First-principles data

| formula | symmetry | case | theory | remark | result | experimental value |
|---|---|---|---|---|---|---|
| rhombohedral BiAs (bismuth arsenide) | R3m, No. 160 | - | r2SCAN+rVV10 | - | density ρ 8.46 g/cm³; energy relative to competing phases -46 meV per atom; cohesive energy per atom 2.85 eV atom⁻¹; total density of states (TDOS) at E_F 0.02 per eV per atom | - |
| monoclinic Ag2S3Te | Cc, No. 9 | - | r2SCAN+rVV10 | - | volume per atom 22.6 Å3/atom | volume = 22.90 Å³/atom (diffraction) |
| rhombohedral Ba2ClP | R-3m, No. 166 | - | AMSET (on r2SCAN's bands) | - | electron mobility μ_n in the solar cell 18.7 cm²/Vs; hole mobility in the cell 0.8 cm²/Vs | - |
| orthorhombic Ag-Au compound Ag3Au5 | Cmmm, No. 65 | - | r2SCAN | - | heat of formation -0.07 eV atom⁻¹ | - |
| trigonal AlGeP | P3m1, No. 156 | (01-12) facet | r2SCAN | may be polar | surface energy 1.17 J/m^2 | - |
| chalcopyrite zinc germanium phosphide | - | - | DD-RSH-CAM with spin-orbit coupling | - | calculated band gap 1.89 eV | band gap = 2.2 eV (chalcopyrite, 298 K) |
| orthorhombic Ba-Pd-In compound BaPd2In | Pnma, No. 62 | (102) facet | r2SCAN | - | work function 2.55 eV | - |
| MnNi5 | Cmmm | - | r2SCAN | - | rigidity modulus 100 GPa; elastic modulus (E) 255 GPa | - |
| Li5Hf3Se8 | R-3m | - | r2SCAN+rVV10 | - | volume per atom 19.8 Å3/atom | - |
| orthorhombic NiTaO4 (nickel tantalum oxide) | Cmmm, No. 65 | - | r2SCAN | - | largest site-resolved magnetic moment 0.88 μ_B; spontaneous magnetization 0.00 T; energetic preference for ferromagnetism over the lowest-lying alternative ordering -23 meV per magnetic atom | - |
| orthorhombic Ba2NNbO3 | Pnma, No. 62 | - | HSE06 | - | calculated band gap 4.16 eV | - |
| monoclinic Ra3RuO6 (radium ruthenium oxide) | C2/m, No. 12 | - | r2SCAN | - | density ρ 8.16 g/cm³; energy relative to competing phases 62 meV per atom; cohesive energy per atom 4.90 eV atom⁻¹ | - |
| monoclinic FeSO4·4H2O | P21/c, No. 14 | - | r2SCAN+U+rVV10 | - | rigidity modulus 14 GPa; elastic modulus (E) 39 GPa | - |
| hexagonal Ti4SnSb (titanium tin antimonide) | P-6m2, No. 187 | double counting: fixed, bands: r2scan, kelvin: 600 | r2SCAN+DMFT at 600 K with a fixed double counting | - | smaller of the magnetic-ion shares of the valence and conduction band edge states in DMFT, taken as 0 when no gap exists or a wide band sets it 0.00 % | - |
| WC-type molybdenum phosphide | - | (20-21) facet | r2SCAN | - | surface energy 2.26 J/m^2 | - |
| orthorhombic Cd2SSe2Zn | Cmc21, No. 36 | - | GLLB-SC | - | calculated GLLB-SC direct–fundamental gap difference 0.00 eV | - |